ordered In0.75Ga0.25Sb in P-43m by r2SCAN+rVV10 => r2SCAN phonon thermal conductivity in the a direction at room temperature from Boltzmann transport theory 11.83 W/m-K, BTE-calculated b-direction phonon thermal conductivity κ_ph at room temperature in r2SCAN 11.83 W/m-K, κ_ph ∥ c (300 K, BTE, r2SCAN) 11.83 W/m-K, thermal-conductivity-weighted median phonon mean free path at room temperature from r2SCAN BTE calculations 187.9 nm, isotope-pure κ_ph at room temperature, averaged over directions (BTE, r2SCAN) 11.89 W/m-K, four-phonon scattering fraction for heat-carrying modes at room temperature from the Boltzmann transport equation with r2SCAN 19.7 %
Cu2ZnSiSeS3 in Cm by HSE06 => computed minimum direct band gap 2.26 eV, calculated density 4.32 g cm⁻³, E_hull (compound itself excluded from the hull) 12 meV/atom
patronite VS4 in C2/c by r2SCAN+rVV10 => maximum local moment m_max 0.96 μ_B, net magnetization 0.00 T, magnetic energy difference ΔE = E_other − E_FM (lowest-energy other order) -117 meV per magnetic atom
Sr3SiO5 in I4/mcm by HSE06 => computed E_gap 5.56 eV
Os2TaAl in Fm-3m by r2SCAN => formation energy from the elements -0.65 eV per atom
NaNiIO6 in P312 by r2SCAN+U+rVV10 => V/N 11.9 Å³ per atom
Sr3TaSb3O in Pnma, temperature: 600, carriers: holes, doping: 19 by strained cells' stresses (r2SCAN+rVV10) => AMSET input longitudinal modulus 58 GPa
ordered Zr0.25Ti0.75As in P3m1 by r2SCAN => product λ⟨ω²⟩ of EPC constant and mean square phonon frequency in r2SCAN, with any SOC correction 120 meV², logarithmic average phonon frequency ω_log 20.9 meV
CuBe2AlTe4 in I-42m by HSE06+D3 => magnetic moment per atom 0.00 μ_B/atom
Y3MgAl in P42nm, wavelength: 555, thickness: 200 by r2SCAN => color coordinate b* 3, CIE 1976 a,b chroma 5, flat-surface solar absorptance 44 %, luminous transmittance in daylight (200 nm film) 0.00 %, width of the photon-energy range with indefinite permittivity 0.00 eV, reflectance difference between polarizations at 555 nm 2 points
Sc6IrO12 in R-3, (21-31) surface plane by r2SCAN => surface energy γ 1.20 J/m^2
Ca3UN4 in I4/mmm by r2SCAN => shear modulus 80 GPa, E-modulus 199 GPa
pyrite-type ZnO2 by Boltzmann equation in r2SCAN => relative coherence contribution to the lattice thermal conductivity at room temperature (BTE, r2SCAN) 3.49 %, κ_ph anisotropy ratio (max/min, 300 K, r2SCAN-BTE) 1.00, κ_lat along the lowest-conductivity axis (T = 300 K, r²SCAN) 12.9 W/m-K, average relative linewidth ⟨Γ/ω⟩ at room temperature from the r2SCAN phonon Boltzmann equation 2.34 %, average lattice thermal conductivity at room temperature from the Boltzmann transport equation with r2SCAN 12.86 W/m-K
FeIr2 in Immm by r2SCAN+DMFT at 600 K with a fixed double counting => T_vis of a 10 nm metal film from DMFT 11 %, paramagnetic gap from the DMFT optics calculation 0.0 eV, DMFT optical spectral weight below 0.5 eV relative to band theory 78 %, DMFT-calculated linear absorption coefficient for 5000 nm light 64.6 per μm, reflectivity at 5000 nm (DMFT) 95 %, solar absorptance α_s of a planar surface (DMFT) 23.4 %
HgFe2O4 in Fd-3m, temperature: 300 by HSE06 (remark: without scattering by spins) => maximum directional lattice thermal conductivity κ_lat at room temperature (BTE with HSE06 force constants) 3.86 W/m-K, κ_L,avg (300 K, isotopically pure, BTE, HSE06) 3.87 W/m-K, κ_L along a at room temperature (HSE06, BTE) 3.86 W/m-K, κ_lat along the b axis at room temperature from the phonon Boltzmann equation in HSE06 3.86 W/m-K, c-axis lattice thermal conductivity at room temperature from the Boltzmann transport equation with HSE06 3.86 W/m-K
NiGeO3 in R-3 by r2SCAN with the gap of HSE06, with independent particles => thin-film extinction coefficient (k) at λ = 193 nm 0.23, 193 nm refractive index (RI) of the film 2.29
ordered Ta0.3Nb0.7 in C2/m by r2SCAN, from the Fermi surface => mean plasma energy ħω_p 7.16 eV
CsCr(SO4)2 in C2/m by r2SCAN+U => V/N 15.1 Å³ per atom
Ti2VO5 in C2/c, start: r²SCAN+U by DFT (r2SCAN+U) => E_g (r2SCAN+U starting point of G0W0) 0.52 eV
Sc2HfN3 in P-3m1 by r2SCAN => V/N 11.4 Å³ per atom
BaSn2O5 in Pbam, (201) surface plane by r2SCAN => surface energy γ 0.88 J/m^2
GaTi3N2 in P63/mmc, (20-21) surface plane by r2SCAN => surface energy γ 1.82 J/m^2
4H-ZnS in P63mc by HSE06 => computed minimum direct band gap 3.41 eV; vs experiment: band gap = 3.85 eV (4H)
Sr2IrGa in R3m by r2SCAN, from the optical spectrum => ω_p,intra 3.38 eV
AuSc3O6 in P-1 by r2SCAN => r2SCAN phonon thermal conductivity in the a direction at room temperature from Boltzmann transport theory 9.01 W/m-K, BTE-calculated b-direction phonon thermal conductivity κ_ph at room temperature in r2SCAN 8.01 W/m-K, κ_ph ∥ c (300 K, BTE, r2SCAN) 5.75 W/m-K, thermal-conductivity-weighted median phonon mean free path at room temperature from r2SCAN BTE calculations 40.4 nm, isotope-pure κ_ph at room temperature, averaged over directions (BTE, r2SCAN) 7.48 W/m-K, four-phonon scattering fraction for heat-carrying modes at room temperature from the Boltzmann transport equation with r2SCAN 5.2 %
ZnGaAsS in R3m by Boltzmann equation in r2SCAN => relative coherence contribution to the lattice thermal conductivity at room temperature (BTE, r2SCAN) 0.54 %, κ_ph anisotropy ratio (max/min, 300 K, r2SCAN-BTE) 1.02, lattice thermal conductivity along the least conductive direction at room temperature (BTE, r2SCAN) 20.00 W/m-K, average relative linewidth ⟨Γ/ω⟩ at room temperature from the r2SCAN phonon Boltzmann equation 1.42 %, average lattice thermal conductivity at room temperature from the Boltzmann transport equation with r2SCAN 20.29 W/m-K
rock-salt LaS in Fm-3m by r2SCAN => V/N 25.5 Å³ per atom; vs experiment: volume = 24.24 Å³/atom (diffraction)
CaCuIn2 in Cmcm, (010) surface plane by r2SCAN => work function 2.96 eV
PbCd6O8 in Fm-3m by r2SCAN => phonon thermal conductivity κ_ph in the direction where it is highest, from the Boltzmann equation with r2SCAN at room temperature 3.76 W/m-K
ScAuAl2 in Cmcm by r2SCAN => rms Fermi velocity 5.34 10⁵ m/s, ω_p,a 3.35 eV, ω_p (E ∥ b) 3.88 eV, c-axis plasma frequency 3.54 eV
HfZr2Ge2 in P4/mbm by r2SCAN => magnetic moment per atom 0.00 μ_B/atom
Li2AgAl2 in R-3m by r2SCAN => formation energy from the elements -0.23 eV per atom